| crystal | symmetry | case | method | remark | result | experiment |
|---|---|---|---|---|---|---|
| LaRu₂Cd₂B | P4/mmm | Ir-on-Ru substitution, sublattice concentration 1/8 | PBE | doubtful: it includes the strain energy of another functional's geometry | ΔE_sub -0.66 eV | - |
| Ag₃PS₄(100) | Pmn2₁ | 7.5 Å slab | HSE06@PBE | - | computed minimum direct band gap 3.302 eV | bulk Ag3PS4 (Pmn21): band gap = 2.43 eV (powder, diffuse reflectance) |
| VN(110) | F-43m | 10.8 Å slab | LDA | - | mean nearest-neighbour (NN) spacing 1.844 angstrom; separation of the film's two opposite outermost atomic planes 9.545 angstrom; minimum atomic pair distance r_min 1.787 angstrom | - |
| GaAl₂As₃(100) | I-4m2 | 10.0 Å slab | PBEsol | - | ionisation energy 5.22 eV | - |
| Ti₃NbSi₈ | Cm | - | PBE | - | density of electronic states g(E) within roughly 0.4 eV on either side of the Fermi level 0.351 states/eV per atom | - |
| Heusler LiPd2Ge | Fm-3m | Au substituting for Pd, 1 in 16 | LDA | - | density of electronic states g(E) within roughly 0.4 eV on either side of the Fermi level 0.449 states/eV per atom | - |
| TaNbC2 | P-6m2 | Ti substituting for Nb, 1 in 8 | PBEsol | - | lattice parameter along the a axis 3.676 angstrom; unit cell dimension c 4.387 angstrom; average nearest-neighbor distance at the 5-coordinate dopant site 2.126 angstrom; ΔV/V (per-atom volumes) -0.487 % | - |
| Cd₂BiSbGa₂S₈ | C2 | - | SevenNet-0 (machine-learned potential) | - | E_f -0.47 eV per atom | - |
| CdHgSeTe | P3m1 | Cl-on-Se substitution, 25% Cl doping | LDA | - | computed energy of the lowest unoccupied state relative to the highest occupied state 0.000 eV | - |
| AgCuCl₂(11-20) | P3m1 | 3.9 Å slab | PBE | - | electron affinity (EA) 3.71 eV | - |
| Hf₂CuZnSi₄ | P-4m2 | Al-on-Zn substitution, sublattice concentration 1/4 | MACE-MPA-0 (machine-learned potential) | - | ΔE_sub -0.23 eV | - |
| WMo₃N₄ | P-3m1 | Ru-on-Mo substitution (site 2 of 2), sublattice concentration 1/12 | PET-OMat-S (machine-learned potential) | - | ΔE_sub 1.93 eV | - |
| HfTiSi₄(001) | C2/m | 7.2 Å slab | PBE | - | E_vac − EF 4.25 eV | - |
| rock-salt ScSe | Fm-3m | (001) surface, 5.4 Å film | PBEsol | - | surface formation energy 0.39 J m-2 | - |
| delafossite CuAlO2 | R-3m | Au substituting for Al, 1 in 7 | r2SCAN | - | lattice parameter along the a axis 2.913 angstrom; unit cell dimension c 17.03 angstrom; average nearest-neighbor distance at the 6-coordinate dopant site 2.173 angstrom; ΔV/V (per-atom volumes) 5.371 % | - |
| AgAuF₄ | I4/mcm | - | HSE06@PBE | - | computed energy of the lowest unoccupied state relative to the highest occupied state 2.764 eV | - |
| Al₂AsSb | C222 | neutral Sb-site vacancy (site 1 of 2), 24-atom supercell, referenced to the pure elements | PBE | doubtful: it includes the strain energy of another functional's geometry | E_f 3.09 eV | - |
| Au₃Cu(111) | Pm-3m | 4.6 Å slab | SCAN | - | computed band-gap energy 0.00 eV | bulk Au3Cu (ordered L1_2, Pm-3m): band gap = 0 eV (metallic, no gap) |
| W2S3Se | P3m1 | neutral W-on-Se antisite, 24-atom cell | LDA | doubtful: the moment doesn't fit the electron count, so bands are partly filled on this k-mesh | total magnetization of the cell 1.745 μB; largest atomic spin magnetic moment 1.240 μB | - |
| Cd₃ZnS₄ | P-43m | - | LDA | - | lattice parameter along the a axis 5.653 angstrom | - |
| TaWMo(100) | Fmm2 | 4.8 Å slab | PBEsol | - | E_vac − EF 4.11 eV | - |
| GaScPN | I-4m2 | - | PBE | doubtful: the average over energy may be far from the value at the Fermi level itself, and can even change the other way | density of electronic states g(E) within roughly 0.4 eV on either side of the Fermi level 0.207 states/eV per atom | - |
| In₃AlAs₄ | R3m | neutral Al-on-As antisite (site 4 of 4), 32-atom supercell, referenced to the pure elements | PET-OMAD-S (machine-learned potential) | - | E_f 2.16 eV | - |
| FeTi₂S₄(001) | C2/m | 15.2 Å slab | PBEsol | - | density of electronic states g(E) within roughly 0.2 eV on either side of the Fermi level 0.501 states/eV per atom | - |